zinc-blende SnC | PBEsol | bulk modulus B 135 GPa
Li2O (Fm-3m), -0.5% uniaxial strain along [001] | PBEsol (remark: without LO-TO splitting) | highest Γ-point phonon frequency 545 cm⁻¹; vs observed: unstrained Li2O (antifluorite, Fm-3m): highest zone-centre phonon = 520 cm⁻¹ (powder, Raman spectroscopy)
zirconium titanium selenide Zr3TiSe8 (Cm) | MACE-MPA-0 (machine-learned potential) | θ_D from elastic constants 227.4 K
MnCu4In (F-43m) | HSE06 | theoretical VBM–CBM gap 0.00 eV
sodium manganese hydride Na3MnH6 (R-3), under biaxial strain of -3.6% in the (11-20) plane | LDA | total magnetic moment per atom 0.20 μ_B/atom
HfZr3B4 (Cm) | SG4 | mean atomic volume 13.1 Å^3/atom
Cl2 I1 Na1 (R-3m) | PBEsol | E_f -0.95 eV atom⁻¹
NaSbS2 (Pm) | WC | mean atomic volume 23.1 Å^3/atom; vs observed: NaSbS2 (P-1): volume = 23.95 Å³/atom (diffraction)
PdNi2Al intermetallic (P4/mmm), -1.5% uniaxial strain parallel to [001] | PBEsol | mean atomic volume 12.0 Å^3/atom
Ta2O5 (Cmmm), at 9 GPa | SevenNet-0 (machine-learned potential) (remark: without LO-TO splitting) | highest Γ-point phonon frequency 880 cm⁻¹
HgCu4 intermetallic (I4/m), -1% uniaxial strain parallel to [110] | PBEsol | lowest ω_opt(Γ) (< 0 if imaginary) 108.0 cm⁻¹
Lu1 O8 Si2 Ta1 (I-4), same cell size and shape as LaSi2TaO8 | HSE06 | theoretical VBM–CBM gap 4.91 eV
Hg1 O1 Te3 Zn3 (R3m) | r2SCAN (remark: without LO-TO splitting) | highest Γ-point phonon frequency 531 cm⁻¹
yttrium oxide Y6O (P-31m), same cell size and shape as Sc6O | r2SCAN | mean density of states in a window of roughly ±0.2 eV centred on E_F 1.067 states/eV per atom
ZnAs (P-1) | PBEsol | mean density of states in a window of roughly ±0.2 eV centred on E_F 0.078 states/eV per atom
scandium thallium tin bromide ScTlSnBr6 (P312), -1.5% uniaxial strain parallel to [1-100] | r2SCAN | average electronic part of the relative permittivity 4.140 | direction-averaged n(0) 2.035
Cd3 Mg1 S3 Te1 (Pmn2_1), same cell size and shape as MgHg3S3Te | TASK | theoretical minimum direct band gap 2.960 eV
rubidium barium mercury arsenide RbBaHgAs (F-43m) | PBEsol | mean atomic volume 32.5 Å^3/atom
O2 Si1 Sn1 Sr6 (Fm-3m) | HSE06 (remark: doubtful: it includes the strain energy of another functional's geometry) | alloy formation enthalpy from the Pm-3m parent compounds Sr3SnO and Sr3SiO 5.041 meV/atom
CdHgS2 (R3m) | AM05+U | mean atomic volume 25.4 Å^3/atom
MgMnPt2 intermetallic (Pmmm) | SevenNet-0 (machine-learned potential) | bulk modulus B 142 GPa
magnesium bismuth nitride Mg2BiN3 (Cmc2_1) | HLE17 | theoretical VBM–CBM gap 0.98 eV
ZrSn2S3Se3 (P3m1) | r2SCAN+D3(BJ) | lowest ω_opt(Γ) (< 0 if imaginary) 20.59 cm⁻¹
Cd2 Mg2 S1 Te3 (P3m1) | PBEsol | lowest ω_opt(Γ) (< 0 if imaginary) 23.60 cm⁻¹
CaCdBi2S4Br2 (C2/m) | r2SCAN+rVV10 | mean atomic volume 25.9 Å^3/atom
AgCu5 intermetallic (P4/mmm), -1.5% uniaxial strain parallel to [110] | r2SCAN | mean density of states in a window of roughly ±0.2 eV centred on E_F 0.286 states/eV per atom
Nb2Mo4RhPt intermetallic (Pmmm) | rMS-RPBEl | theoretical VBM–CBM gap 0.00 eV
SrLaIr intermetallic (Cmcm) | HSEsol | mean density of states in a window of roughly ±0.2 eV centred on E_F 0.609 states/eV per atom
cadmium yttrium tin nitride Cd2YSnN (P4/mmm) | PBEsol (remark: without LO-TO splitting) | highest Γ-point phonon frequency 351 cm⁻¹
Cd1 Hg4 Se4 Te1 (Imm2) | r2SCAN | E_f -0.32 eV atom⁻¹
As1 Cu1 Li2 S4 (I-42m) | LDA | G_Hill 17.13 GPa | isotropic Young's modulus in the Voigt–Reuss–Hill (VRH) scheme 46.30 GPa | C11 75.56 GPa | C12 53.78 GPa | C13 37.62 GPa
Na2ScAsS4 (P2/m) | r2SCAN | lowest ω_opt(Γ) (< 0 if imaginary) -95.51 cm⁻¹ | average electronic part of the relative permittivity 7.463 | direction-averaged n(0) 2.732